Formula  Symmetry  Functional  Remark  Result  experiment
Ba<sub>2</sub>PCl  R-3m  r2SCAN  -  volume 36 Å³ per atom  volume = 35.15 Å³/atom (diffraction)
Bi6MoO12  R-3  r²SCANh  without LO-TO splitting  highest zone-center phonon 798 cm⁻¹  -
Zr<sub>2</sub>TiN<sub>3</sub>  Immm  isotropic Eliashberg theory in PBEsol  -  superconducting temperature by isotropic Eliashberg theory 11.2 K  -
jeppeite (potassium hexatitanate)  -  r²SCANh  -  theoretical least direct gap 4.29 eV; density 3.60 g/cm³; energy above competing phases -21 meV/atom  band gap = 3.5 eV (powder), density = 3.3 g/cm³ (single crystal, whiskers)
Mg<sub>3</sub>Si<sub>4</sub>O<sub>10</sub>(O<sub>2</sub>)  Cc  r²SCAN+rVV10  -  bulk modulus 71 GPa  -
K2Pd3S4  Fddd  r²SCAN+rVV10  -  formation energy -0.8 eV per atom  -
Y<sub>2</sub>In  P6<sub>3</sub>/mmc  r²SCAN+rVV10  -  formation energy -0.5 eV per atom  -
TiWNi6  Pmm2  r2SCAN  -  root-mean-square Fermi velocity 2.55 10⁵ m/s; plasma frequency along a 3.66 eV; plasma frequency along b 3.35 eV; plasma frequency along c 2.68 eV  -
W<sub>3</sub>Ni<sub>2</sub>N  P4<sub>1</sub>32  r2SCAN  -  magnetic moment 0.0 μB per atom  -
Ga4As3N  P-43m  r2SCAN  -  density 5.54 g/cm³; energy above competing phases 221 meV/atom; cohesive energy 3.38 eV/atom; states at Fermi level 0.05 per eV per atom  -
Pb4As3  R-3m  r²SCAN+rVV10  -  shear modulus 23 GPa; Young's modulus 59 GPa  -
Tl<sub>2</sub>P<sub>2</sub>S<sub>6</sub>(110) slab  Immm  r²SCAN+rVV10  -  surface energy 0.2 J/m²  -